Calculated properties

At the r²SCAN level, B1 Li1 O4 Ti1 (space group I-4, no. 82) shows a mean lattice thermal conductivity at 300 K of 6.553 W/(m K), a lattice thermal conductivity across the c axis at 300 K of 6.785 W/(m K), a lattice thermal conductivity along the c axis at 300 K of 6.089 W/(m K) and a mean lattice thermal conductivity at 300 K with a single isotope of each element of 6.631 W/(m K). At the HISS level, B20 manganese monosilicide shows a net magnetic moment of 1.53 μB/atom. As measured, it has a saturation moment per atom of 0.2 μB (below Curie temperature). According to SG4, zinc-blende AlAs (space group F-43m) (+0.75% biaxial strain in the (001) plane) has a volume of 22.9 Å³/atom. When unstrained AlAs (F-43m) is measured, the volume is 22.67 Å³/atom (diffraction). According to r²SCAN, L12 TaRh3 (space group Pm-3m, no. 221) (+2.25% [110]/[001] shear strain) has a mean distance to the nearest neighbour of 2.710 Å, a shortest distance from Ta to its first shell of neighbours of 2.710 Å and a longest distance from Ta to its first shell of neighbours of 2.754 Å. At the SCAN+rVV10 level, Hf2 In1 V1 (space group P4/mmm, no. 123) shows a volume of 19.2 Å³/atom. At the HSE06 level, Au1 Ca2 Co3 (space group R-3m, no. 166) (+1% biaxial strain parallel to (10-10)) shows a net magnetic moment of 0.73 μB/atom. According to HSE06, ordered Ta0.5Nb0.5PtPd4 (space group C2/m, no. 12) (+1.5% [100] uniaxial strain) has a volume of 15.3 Å³/atom. At the PET-MAD-S 1.6 (machine-learned potential) level, N3 W2 Zr1 (space group R32, no. 155) shows a shear modulus (Hill average) of 185.5 GPa, a Young's modulus (Hill average) of 461.9 GPa, an elastic constant C11 of 540.6 GPa, an elastic constant C12 of 174.6 GPa, an elastic constant C13 of 163.7 GPa and an elastic constant C33 of 639.4 GPa. According to PET-OMAD-S (machine-learned potential), Al1 Bi1 In4 P4 (space group Imm2, no. 44) has a lowest optical phonon at the zone centre (negative if imaginary) of 28.76 cm⁻¹, a mean lattice thermal conductivity at 300 K of 4.615 W/(m K) and a mean lattice thermal conductivity at 300 K with a single isotope of each element of 4.622 W/(m K). According to r2SCAN+SOC, Ta2CoRu5 (space group I4/mmm) (at 6 GPa) has a density of states within about 0.2 eV of the Fermi level of 1.021 states/eV per atom. According to PBEsol, ordered InGa0.5Al0.5O3 (space group P-6m2, no. 187) (external pressure of 5 GPa) has a volume of 11.0 Å³/atom. According to PET-OMat-S (machine-learned potential), silver indium selenide (AgInSe2) (space group C2/m, no. 12) has a volume of 28.8 Å³/atom. In the lab, AgInSe2 (I-42d) shows a volume of 27.00 Å³/atom (diffraction).